elpasolite Rb2NaScF6: theory against experiment

Lattice constant a: experiment: 8.61 Å (powder X-ray diffraction) | calculated: GGA-PBEsol 8.587 Å; r²SCAN 8.564 Å